DFT results

- ordered WS₁.₅Te₀.₅ in Pmn2₁, No. 31: r2SCAN+rVV10 calculated direct gap E_g,dir 0.750 eV
- K2CuAs in Cmcm: PBE0 calculated direct gap E_g,dir 2.543 eV
- cesium hafnium chloride Cs₂HfCl₆ in Fm3̄m, No. 225: HSE03 calculated direct gap E_g,dir 5.360 eV; vs measured: optical gap = 5.6 eV (powder, photoluminescence excitation maximum of the intrinsic 375 nm emission)
- ordered Cd₀.₇₅Mg₀.₂₅Se₀.₇₅Te₀.₂₅ in P3m1, No. 156: DFT-PBEsol calculated direct gap E_g,dir 0.600 eV
- SnGeO4 in Cmmm, +3% biaxial strain in the (010) plane: DFT-r2SCAN calculated direct gap E_g,dir 0.967 eV
- β-CsCl, +2% uniaxial strain parallel to [110]: DFT-HSE06 calculated direct gap E_g,dir 6.298 eV; vs measured: unstrained CsCl (Pm-3m): band gap = 8.3 eV
- LiH in Fm-3m, +1.5% uniaxial strain along [110]: HSE06@PBE calculated direct gap E_g,dir 3.970 eV
- orthorhombic MgSiN₂ in Pna2₁, No. 33: HSE06@PBE calculated direct gap E_g,dir 5.950 eV; vs measured: MgSiN2 (Pna21): smallest direct gap = 6.35 eV (film, optical transmittance)